- GeTi2C2Sn [I-4m2]: PET-OMat-S (machine-learned potential) (remark: without LO-TO splitting) top optical phonon 640 cm⁻¹
- C1 Pb2 Si7 [R3m, rhombohedral], using the Sn₂Si₇C cell parameters: TASK calculated band gap 0.00 eV
- PbS [Amm2], +1.5% biaxial strain in the (001) plane, other dimensions held: sX-LDA calculated smallest direct gap 0.956 eV [expt.: unstrained PbS (rocksalt, Fm-3m): smallest direct gap = 0.41 eV (300 K, direct)]
- magnesium vanadium nitride MgVN₂ [R3̄m, rhombohedral], treated as non-magnetic: r²SCAN density of states within about 0.4 eV of the Fermi level 0.496 states/eV per atom, energy relative to the ferromagnetic start 93.54 meV per V atom
- CrPd₂Zn₆ intermetallic [C2/m, monoclinic]: MACE-MPA-0 (machine-learned potential) volume 14.7 Å³ per atom
- LiVRhTl [F-43m], on the lattice of LiTaRhTl: PET-OMat-S+D3(BJ) (machine-learned potential) shear modulus (Hill average) 11.12 GPa, Young's modulus (Hill average) 32.04 GPa, elastic constant C11 115.3 GPa, elastic constant C12 76.89 GPa, elastic constant C44 7.58 GPa, Poisson's ratio (Hill average) 0.441
- Ru2SiGe [P21]: GGA-PBEsol calculated band gap 0.15 eV [expt.: RuSi0.5Ge0.5 (alloy, P213): band gap = 0.2 eV (electrical transport)]
- ruthenium silver phosphide RuAgP [F4̄3m, cubic]: PET-OMat-S (machine-learned potential) bulk modulus 152 GPa
- C₄H₁₂Br₄FeAs [F4̄3m, cubic]: HSE06+D3 volume 15.8 Å³ per atom
- ordered Cd₀.₇₅Hg₀.₂₅Te [Amm2, orthorhombic]: r²SCAN volume 35.3 Å³ per atom
- Ta₄VPd intermetallic [Amm2, orthorhombic], +3% axial strain in the [100] direction: SOGGA calculated band gap 0.00 eV
- orthorhombic tridymite (SiO₂) [C222₁, orthorhombic], shear strain of +5.4% between the [001] and [100] directions: BKS (force field) energy relative to the unstrained cell 3.772 meV/atom, shear stress 1.527 GPa
- Hf2CoGe [P21/m]: HSE calculated band gap 0.00 eV
- Ti₆CuRhPt₄ intermetallic [Fmmm, orthorhombic]: HSE density of states within about 0.4 eV of the Fermi level 0.794 states/eV per atom
- Ta₃WCo₈ intermetallic [R3m, rhombohedral], magnetic ordering: ferromagnetic: GGA-PBEsol energy of formation -0.20 eV per atom
- ordered LaTa₀.₅Nb₀.₅O₄ [C2, monoclinic], ε_biax = -0.8% in the (100) plane: SCAN calculated smallest direct gap 4.443 eV
- Ti₂NbSn intermetallic [Cmcm, orthorhombic]: GGA-PBEsol volume 17.5 Å³ per atom
- As3 Ga7 N3 Sb1 [Imm2, orthorhombic], +2% axial strain in the [100] direction: r²SCAN volume 18.0 Å³ per atom
- NiW intermetallic [Pm3̄m, cubic]: GGA-PBEsol volume 13.0 Å³ per atom
- monoclinic AgCNS, ε_biax = -0.5% in the (100) plane: r²SCAN volume 17.8 Å³ per atom [expt.: unstrained AgCNS (C2/c): volume = 17.71 Å³/atom (diffraction)]
- Fe₄CoNi₃ intermetallic [P4mm, tetragonal], ε_biax = +1% in the (100) plane: MEAM (force field) energy relative to the unstrained cell 2.387 meV/atom, mean in-plane stress, positive in tension 3.307 GPa
- WRu₄NiAl₂ intermetallic [R3̄m, rhombohedral]: r²SCAN+rVV10 density of states within about 0.2 eV of the Fermi level 0.646 states/eV per atom
- potassium iridium sulfide KIrS₂ [P3̄m1, trigonal]: GGA-PBEsol bulk modulus 78 GPa
- K1 La1 S2 Se2 Si1 [P2₁, monoclinic]: GGA-PBEsol volume 27.1 Å³ per atom
- MnFe₃Ni₁₂ intermetallic [P4/mmm, tetragonal], -0.5% axial strain in the [110] direction: GGA-PBEsol density of states within about 0.4 eV of the Fermi level 0.841 states/eV per atom, spin polarisation near the Fermi level -38.18 %, largest spin moment on one atom 3.205 μB, energy relative to the unstrained cell 0.264 meV/atom, uniaxial stress, positive in tension -1.542 GPa
- NaLaTi2O6 [P4/mmm], +0.8% uniaxial strain along [110]: GGA-PBEsol energy relative to the unstrained cell 0.582 meV/atom, uniaxial stress, positive in tension 2.051 GPa
- ordered In₀.₂Ga₀.₈P₀.₂As₀.₈ [R3m, rhombohedral]: HSE lattice constant a 4.040 Å, lattice constant c 49.69 Å, density 5.138 g/cm³, mean distance to the nearest neighbour 2.447 Å, shortest distance from Ga to its first shell of neighbours 2.370 Å, longest distance from Ga to its first shell of neighbours 2.470 Å
- Sc₃CoIn intermetallic [P6₃/mmc, hexagonal], -2.4% axial strain in the [11̄00] direction: r²SCAN mean transverse strain 0.738 %
- IrPtNi₂Al₄ intermetallic [R3̄m, rhombohedral]: HSE calculated band gap 0.00 eV
- Ge1 Sc2 Te4 [Fd3̄m, cubic]: PBE0 calculated smallest direct gap 1.531 eV
- barium nickel oxide Ba₆Ni₅O₁₅ [R32, rhombohedral], ε_biax = +2% in the (101̄0) plane: r²SCAN (remark: doubtful) energy relative to the unstrained cell 6.922 meV/atom
- I6 Rb2 Se1 [Fm3̄m, cubic]: HSE calculated band gap 1.61 eV